SrRh2P2 (I4/mmm): calculated and measured properties

Lattice constant c. Calculations give 11.9 Å with DFT (PBE), 11.95 Å with DFT (r2SCAN) and 11.68 Å with DFT (PBEsol). Measurements give 11.715 Å (single crystal, 297.9 K, single-crystal X-ray diffraction).

Lattice constant a. Calculations give 3.96 Å with DFT (PBE), 3.908 Å with DFT (PBEsol) and 3.927 Å with DFT (r2SCAN). In the lab it is 3.937 Å (single crystal, 297.9 K, single-crystal X-ray diffraction).